Calculated properties

compound, space group, theory, remark, enthalpy of formation [eV/atom], observed
Mn2SiO4, Pnma, HSE06, -, -2.4, "formation enthalpy -413.3 kcal/mol (tephroite, 298 K)"
K3Cr2P3S12, P21/c, HSE06, it relaxed far from the starting structure, -0.9, -
Ba₂ZnSi₂O₇, "C2/c, No. 15", r2SCAN+rVV10, -, -3.0, -
LuAg₂, "I4/mmm, No. 139", r²SCAN, -, -0.3, -
Na₂ZnGe₂S₆, "Cc, No. 9", r²SCAN, -, -0.8, -
double perovskite Ca₂AlTaO₆, -, "r2SCAN+rVV10, corrected for spin-orbit coupling", -, -3.4, -
FePS3, C2/m, HSE06, -, -0.6, -
Sr₂SnS₃F₂, "Pnma, No. 62", PBE0, -, -2.3, -
CaMgSi, "Pnma, No. 62", LDA, -, -0.5, -
bertrandite Be₄Si₂O₇(OH)₂, -, r2SCAN+rVV10, -, -2.7, -
A15 V3Ir, Pm-3n, BEEF-vdW, -, -0.5, -
CsCl-type CsBr, -, PBEsol, -, -1.8, formation enthalpy -395 kJ/mol (298 K)
Na₂Ti₃O₇, "P2₁/m, No. 11", "PET-OMat (a learned potential that was trained on PBE), at its own relaxed structure and not DFT's", -, -2.8, formation enthalpy -3489.5 kJ/mol (298 K)
Zn₂MoO₄(SeO₃), "P2₁, No. 4", r2SCAN+D3, D3 may have made this false, -1.6, -
grossite CaAl₄O₇, -, HSE06+D3, -, -3.2, formation enthalpy -4023.8 kJ/mol (298 K)
rock-salt SrTe, "Fm3̄m, No. 225", PBE+D3, -, -1.8, -
MnGeP₂, "I4̄2d, No. 122", SCAN, -, -0.2, -
antifluorite Rb2O, Fm-3m, "PET-OMATPES (a learned potential that was trained on r2SCAN), at its own relaxed structure and not DFT's", -, -1.1, formation enthalpy -339 kJ/mol (298 K)
HoPt₃, "Pm3̄m, No. 221", HSEsol, -, -1.2, -
Tl₂SeO₄, "Pnma, No. 62", B3LYP, it relaxed far from the starting structure, -0.9, formation enthalpy -151 kcal/mol (298 K)
monoclinic MoO₂, "P2₁/c, No. 14", MS2, -, -2.0, formation enthalpy -589.5 kJ/mol (298 K)
Ir3Ge7-type Mo₃Sb₇, -, r²SCAN, -, 0.0, -
wulfenite (PbMoO4), I41/a, r²SCAN, -, -2.0, formation enthalpy -249.9 kcal/mol (298 K)
Cu2MnIn, Fm-3m, HSEsol, -, -0.1, -
BiMn₂O₅, "Pbam, No. 55", "r2SCAN, corrected for spin-orbit coupling", -, -1.8, -
GaF3, R-3c, PBEsol, -, -2.6, "formation enthalpy -1160 kJ/mol (298 K, thermochemical tables)"
Na₂In₂GeSe₆, "Cc, No. 9", vdW-DF-cx, -, -0.6, -
CeRhIn5, P4/mmm, LDA, -, -0.5, -
BaZnF₄, "Cmc2₁, No. 36", r2SCAN+D3, -, -3.4, -
dolerophanite (Cu₂O(SO₄)), -, rVV10, -, -1.0, formation enthalpy -927.6 kJ/mol (298 K)
GdPd, "Cmcm, No. 63", r²SCAN, -, -0.8, "formation enthalpy -165.2 kJ/mol (powder, direct synthesis calorimetry)"
Ba2YTaO6, Fm-3m, PBE+D3, -, -3.3, -